Computed values

## CuAu-ordered GaInSb2, Ru incorporated on the Ga sublattice, 1 out of 8
GGA-PBE results
remark: doubtful: the moment doesn't fit the electron count, so bands are partly filled on this k-mesh
net spin moment of the cell: 0.749 μB
largest spin moment on one atom: 0.353 μB

## MgO2Sr (001) surface (Pnma, no. 62), 10.8 Å thick
PBE+D3(BJ) results
ionization energy: 5.54 eV

## CoScSi (010) surface (Pnma, no. 62), 4.0 Å thick
GGA-PBE results
surface energy: 1.92 J/m2

## NRuTa (100) surface (P4/nmm, no. 129), 6.0 Å thick
GGA-PBE results
density of states within about 0.2 eV of the Fermi level: 0.761 states/eV per atom

## AlN2Sc (R3m, no. 160), neutral Al monovacancy, vs. pure elements, 28 atoms/cell
MACE-MPA-0 (machine-learned potential) results
formation energy: 7.16 eV

## MnP-type platinum monogermanide
LDA results
remark: doubtful: it includes the strain energy of another functional's geometry
formation energy: -0.44 eV/atom
experiment: formation enthalpy -90.79 kJ/mol (direct synthesis calorimetry)

## orthorhombic NiGe (Pnma), (100) surface, 8.0 Å film
LDA results
work function: 4.72 eV

## B8LaLu (Pmc21, no. 26)
GGA-PBEsol results
density of states within about 0.4 eV of the Fermi level: 0.123 states/eV per atom